Calculated properties

Crystal & Symmetry & experiment & Method & Result \\
\hline
RbTlTeBr6 & F-43m & - & r2SCAN+rVV10 & calculated VBM–CBM gap 1.98 eV \\
Li₄Mg₃CdAs₄ & No. 215 & - & DFT-r2SCAN & calculated VBM–CBM gap 1.78 eV \\
Cs₂LiGaF₆ & No. 164 & - & DFT-PBE & G 9 GPa; Young's modulus E 23 GPa \\
HgGa2Te4 & I-42m & - & r2SCAN+rVV10 & formation enthalpy -0.17 eV per atom \\
CaPt₆B₂ & No. 63 & - & DFT-PBE & formation enthalpy -0.40 eV per atom \\
NaUN₂ & No. 166 & - & DFT-HSE06 & V/N 15.0 Å³ per atom \\
GdRh₃B₂ & No. 191 & volume = 13.11 Å³/atom (diffraction) & DFT-PBE & V/N 13.4 Å³ per atom \\
rock-salt NaF & Fm-3m & shear modulus = 30.7 GPa, Young's modulus = 76 GPa & DFT-r2SCAN & G 35.5 GPa; Young's modulus E 88 GPa \\